{"compound": "TaSi(001) surface", "space_group": "P4/nmm, #129", "method": "r2SCAN", "E_surf [J/m²]": 1.31}
{"compound": "Sn2Sr3O7", "space_group": "Cmc21, #36", "method": "r2SCAN", "net spin moment [μB per atom]": 0.00}
{"compound": "La3ScO6", "space_group": "R-3", "method": "r2SCAN+rVV10", "energy separation to the next conduction band at the CBM [eV]": 0.21, "minimum splitting between the top two valence bands near the VBM [eV]": 0.00, "effective hole mass mh* along the direction of smallest mass [m_e]": 5.39, "effective hole mass mh* along the direction of largest mass [m_e]": 5.93, "absolute VBM offset between spin channels [eV]": 0.00, "energy separation between the highest and second-highest valence bands at the VBM k-point [eV]": 0.17}
{"compound": "Hf23NiN12", "space_group": "Pmm2, #25", "method": "r2SCAN", "theoretical density [g/cc]": 13.16, "decomposition energy (negative if stable) [meV atom⁻¹]": 126, "energy of cohesion [eV/atom]": 7.05, "DOS at EF [per eV per atom]": 0.43}
{"compound": "VSc3O", "space_group": "P4/mmm, #123", "method": "r2SCAN", "rigidity modulus [GPa]": 58, "elastic modulus [GPa]": 145}
{"compound": "TaLi6RbO6(10-11) surface", "space_group": "R-3m, #166", "method": "r2SCAN", "VBM depth below vacuum [eV]": 3.62}
{"compound": "MnP-type iron monophosphide", "method": "r2SCAN", "volume per atom [Å3/atom]": 11.3, "measured": "volume 11.80 Å³/atom (diffraction)"}
{"compound": "scandium arsenate", "space_group": "P2/c, #13", "method": "HSE06", "theoretical bandgap [eV]": 4.67}
{"compound": "Ni4YSi(131) surface", "space_group": "Cmmm, #65", "system": "no spin", "method": "r2SCAN", "work function φ [eV]": 4.14}
{"compound": "UHf3N4", "space_group": "R-3m", "method": "r2SCAN", "remark": "the magnetic order is undecided", "net spin moment [μB per atom]": 0.26}
{"compound": "Pt5Sr", "space_group": "P6/mmm, #191", "method": "r2SCAN", "rigidity modulus [GPa]": 76, "elastic modulus [GPa]": 199}
{"compound": "Al6Ge5", "space_group": "R-3c, #167", "method": "DD-RSH-CAM with spin-orbit coupling", "theoretical bandgap [eV]": 0.57}
{"compound": "Ag8Mg3Ga4TaF28", "space_group": "P1", "method": "r2SCAN", "formation enthalpy [eV/atom]": -2.48}
{"compound": "NaNdSe2O8", "space_group": "P-1, #2", "method": "HSE06", "remark": "4f levels left out", "theoretical bandgap [eV]": 5.78}
{"compound": "A15 V3Ge", "space_group": "Pm-3n", "system": "(210) surface", "method": "r2SCAN", "E_surf [J/m²]": 2.29}
{"compound": "SnAl2Te", "space_group": "I-42d, #122", "method": "the study of doping limits (r2SCAN+rVV10, against HSE06's band edges)", "n-type doping limit below the CBM [eV]": 0.41, "lowest Fermi level attainable by p-type doping, referenced to the VBM [eV]": 0.27}
{"compound": "Ni27CrSi26", "space_group": "Pm-3m, #221", "system": "no spin", "method": "r2SCAN", "formation enthalpy [eV/atom]": -0.25}
{"compound": "B2 ScRu", "space_group": "Pm-3m", "method": "r2SCAN", "rigidity modulus [GPa]": 57, "elastic modulus [GPa]": 153, "measured": "Young's modulus 155 GPa (B2)"}
{"compound": "zirconium tungstate", "space_group": "C2/c, #15", "method": "HSE06", "theoretical smallest direct gap [eV]": 5.05, "measured": "ZrW2O8 (P213): band gap 4.0 eV"}
{"compound": "diniobium carbide", "space_group": "P-3m1, #164", "method": "r2SCAN", "rigidity modulus [GPa]": 96, "elastic modulus [GPa]": 252}
{"compound": "Ta12Ag3LiO32", "space_group": "P222, #16", "method": "HSE06", "volume per atom [Å3/atom]": 11.0}
{"compound": "SnZn3Na2P4", "space_group": "Cm, #8", "method": "HSE06", "theoretical bandgap [eV]": 0.98}
{"compound": "Hf3SiN", "space_group": "Cmcm, #63", "method": "r2SCAN", "bulk elastic modulus [GPa]": 186}
{"compound": "W2Nb3B6(131) surface", "space_group": "Cmmm, #65", "method": "r2SCAN", "E_surf [J/m²]": 2.60}
{"compound": "tetraphosphorus heptoxide(11-2) surface", "space_group": "P21/c, #14", "method": "r2SCAN+rVV10", "E_surf [J/m²]": 0.17}
{"compound": "Pr2SrO4", "space_group": "Pnma, #62", "system": "neutral O vacancy defect (VO)", "method": "r2SCAN", "remark": "4f moments left out", "change in net magnetic moment per vacancy [μB]": 0.00}
{"compound": "antifluorite magnesium germanide", "system": "interstitial F (F_i)", "method": "r2SCAN", "relaxation volume of one F interstitial [Å^3]": 4.9, "change in total magnetic moment of the cell on adding one F atom [μB]": 0.00}
{"compound": "Ba3PtO4", "space_group": "I4/mmm", "system": "face: (1 1 0)", "method": "r2SCAN+rVV10", "contribution of {110} to the surface area of the equilibrium crystal shape (ECS) [%]": 4}
{"compound": "CoZrSi", "space_group": "Pnma, #62", "method": "r2SCAN+rVV10", "theoretical density [g/cc]": 6.73, "decomposition energy (negative if stable) [meV atom⁻¹]": -36, "energy of cohesion [eV/atom]": 6.09, "DOS at EF [per eV per atom]": 0.45}
{"compound": "SnPtSc", "space_group": "P-62c, #190", "method": "r2SCAN", "E_surf for the lowest-energy termination of the most easily formed face [J/m²]": 1.10, "WF of the most easily formed facet in its most stable termination [eV]": 4.18}
{"compound": "GaNaTe2", "space_group": "I4/mcm, #140", "method": "HSEsol", "theoretical bandgap [eV]": 0.82}
{"compound": "AlCu11Y", "space_group": "C2/m, #12", "method": "r2SCAN", "bulk elastic modulus [GPa]": 135}